Computed values

AgHS (space group Aem2) (+1.5% biaxial strain parallel to (100)) was studied in LDA (remark: doubtful: it relaxed to a cell whose proportions differ from the given one's by over 8%; without LO-TO splitting), where its highest zone-center phonon frequency equals 2114 cm⁻¹.

Within PBEsol, 2-MnP4 (space group P-1) (+2% biaxial strain in the (010) plane, other dimensions held) (remark: without LO-TO splitting) is found to have a highest zone-center phonon frequency of 507 cm⁻¹.

TaSi2 (space group Fddd) (+6.75% shear strain between [100] and [001]) was studied in HSE06 (remark: without LO-TO splitting), where its highest zone-center phonon frequency equals 469 cm⁻¹.

Within HSE06, CaRuPdIn (space group F-43m) (remark: without LO-TO splitting) is found to have a highest zone-center phonon frequency of 231 cm⁻¹.

LaMnSbO6 (space group P312) (-2% biaxial strain parallel to (10-10)) was studied in r2SCAN (remark: without LO-TO splitting), where its highest zone-center phonon frequency equals 708 cm⁻¹.

Within r2SCAN, rutile SnO2 (space group P42/mnm) (+2.4% uniaxial strain along [100]) (remark: without LO-TO splitting) is found to have a highest zone-center phonon frequency of 754 cm⁻¹. When unstrained SnO2 (P42/mnm) is measured, the highest zone-centre phonon is 781 cm⁻¹ (Raman).

K5H4F (space group Immm) was studied in PBEsol+D3 (remark: without LO-TO splitting), where its highest zone-center phonon frequency equals 779 cm⁻¹.

Within HSE06, HfAgPtZn (space group I-4m2) (remark: without LO-TO splitting) is found to have a highest zone-center phonon frequency of 152 cm⁻¹.

Within PBEsol, ordered AlAs0.8Sb0.2 (space group I-4) ([001] axis strained uniaxially by -0.8%) (remark: without LO-TO splitting) is found to have a highest zone-center phonon frequency of 349 cm⁻¹.

Ba2MnTeO6 (space group Fm-3m) (-1.5% biaxial strain parallel to (001)) was studied in PBEsol (remark: not the ground state; without LO-TO splitting), where its highest zone-center phonon frequency equals 554 cm⁻¹.

Within MACE-MPA-0 (machine-learned potential), Li2CaTiO4 (space group I-42m) (remark: without LO-TO splitting) is found to have a highest zone-center phonon frequency of 682 cm⁻¹.

Within HSE06, Sc2AlN3 (space group I4/mmm) (remark: without LO-TO splitting) is found to have a highest zone-center phonon frequency of 749 cm⁻¹.

LaPtN (space group P4_2/mmc) was studied in MACE-MPA-0 (machine-learned potential) (remark: without LO-TO splitting), where its highest zone-center phonon frequency equals 675 cm⁻¹.

Within r²SCAN+D3(BJ)-ATM, SrAc2S2H4 (space group I4/mmm) (remark: without LO-TO splitting) is found to have a highest zone-center phonon frequency of 1057 cm⁻¹.

CuPt-ordered InSb0.5As0.5 (space group R3m) was studied in r2SCAN (remark: without LO-TO splitting), where its highest zone-center phonon frequency equals 204 cm⁻¹.

Ni3Cu (space group I4/mmm) was studied in EAM (force field) (remark: without LO-TO splitting), where its highest zone-center phonon frequency equals 311 cm⁻¹.

Within PET-OMAD-S (machine-learned potential), Co4Ni4AsP3 (space group I4mm) (at p = 5 GPa) (remark: without LO-TO splitting) is found to have a highest zone-center phonon frequency of 495 cm⁻¹.

IrPt2Fe (space group Pmmm) was studied in PBEsol (remark: not the ground state; without LO-TO splitting), where its highest zone-center phonon frequency equals 217 cm⁻¹.

ordered PbSe0.8Te0.2 (space group C2/m) ([001] axis strained uniaxially by +0.75%) was studied in r2SCAN (remark: without LO-TO splitting), where its highest zone-center phonon frequency equals 134 cm⁻¹.

Cs2CaH2F2 (space group I4/mmm) (at p = 4 GPa) was studied in PBEsol (remark: without LO-TO splitting), where its highest zone-center phonon frequency equals 1088 cm⁻¹.

zinc-blende MgSe (space group F-43m) was studied in PBEsol (remark: without LO-TO splitting), where its highest zone-center phonon frequency equals 271 cm⁻¹.

Within PBEsol, HgIn2Se2Te2 (space group C2) (remark: without LO-TO splitting) is found to have a highest zone-center phonon frequency of 196 cm⁻¹.

Within PBEsol, In2Al3As3P2 (space group R3m) (-0.5% biaxial strain parallel to (0001)) (remark: without LO-TO splitting) is found to have a highest zone-center phonon frequency of 443 cm⁻¹.

Within PBEsol, BaNiCuSi (space group P-6m2) (remark: without LO-TO splitting) is found to have a highest zone-center phonon frequency of 349 cm⁻¹.